With PBEsol, we obtain for B2Fe3Ni (#42) (+2% biaxial strain in the (001) plane, other dimensions held) a computed energy gap of 0.00 eV.
Calculations on NbO8TiV2 (#65) with PBEsol yield a mean density of states in a window of roughly ±0.4 eV centred on EF of 0.447 states/eV per atom, a spin polarisation of the electronic states near the Fermi level of 84.67 % and a largest single-site spin moment (m_max) of 1.020 Bohr magnetons.
Experiment gives CSi (F-43m) a shear modulus of 168 GPa (β, ZnS type), a Young's modulus of 410 GPa (beta, ceramic, sintered), a Poisson's ratio of 0.192 (β, ZnS type), a Vickers hardness of 2500 kgf/mm² (β, pressureless-sintered dense commercial ceramic) and a longitudinal speed of sound of 11.2 km/s (cubic). With MEAM (force field), we obtain for 3C-CSi a shear modulus (VRH average) of 131.2 GPa, a Young's modulus E in the Hill approximation of 330.8 GPa, an energy difference ΔE with respect to the wurtzite phase of -8.50 meV per atom, a Poisson's ratio (Voigt–Reuss–Hill average) of 0.261, an empirically estimated Vickers hardness of 19.81 GPa and a speed of sound (longitudinal, polycrystalline) of 11.23 km s⁻¹.
With PBE, we obtain for Br2Cl2CsRb3 (#139) an a of 6.959 angstrom, a lattice parameter c of 14.00 angstrom, a density ρ of 3.038 g/cm³ and an average distance from each atom to its closest neighbor of 3.450 angstrom.
Calculations on Ga2Al2AsSb3 (R3m) (-2.25% uniaxial strain along [0001]) with r2SCAN yield a computed minimum vertical band gap of 0.688 eV.
With PBEsol, we obtain for BaMnPAs (I4/mmm) (+0.8% biaxial strain in the (110) plane) a magnetic moment of 0.00 μ_B/atom.
Calculations on BiGeSb3Te7 (#156) (-2.4% biaxial strain in the (0001) plane) with HSE06@PBE yield a computed energy gap of 0.31 eV.
Experiment gives unstrained MoN (P63mc) a volume of 10.01 Å³/atom (diffraction). Calculations on NiAs-type MoN (-1% uniaxial strain along [1-100]) with PET-OMAD-S (machine-learned potential) yield a volume per atom of 9.7 Å³/atom.
Calculations on Tb3Cr11C4 (Cmmm) with PBE yield an a of 5.248 angstrom, a lattice constant b of 8.852 angstrom and a lattice parameter c of 9.790 angstrom.
Calculations on Gd3Hg3Tb2 (#193) with PBE+U yield a ΔHf of -0.34 eV atom⁻¹.
With PBEsol, we obtain for NiSi4V (#166) a volume per atom of 13.8 Å³/atom.
In the lab, Sb (Pm-3m) shows a volume of 31.55 Å³/atom (diffraction). With PBE, we obtain for simple cubic Sb a volume per atom of 29.9 Å³/atom.
Calculations on Al8AsPSb6 (#38) (+5.4% shear strain between [001] and [100]) with r2SCAN yield an average distance from each atom to its closest neighbor of 2.538 angstrom, a shortest P nearest-neighbour distance of 2.389 angstrom and a d_max from P to its first coordination shell of 2.458 angstrom.
With PBE, we obtain for Li2NbO6Ta (#83) a volume per atom of 11.5 Å³/atom.
With PBE, we obtain for LuGa2AlO6 (R3) (R3 order with 54% unlike pairs) a ΔHf of -2.53 eV atom⁻¹.
With PBE, we obtain for MgFeF4 (Cmmm) (-1.5% uniaxial strain along [001]) a largest single-site spin moment (m_max) of 3.700 Bohr magnetons.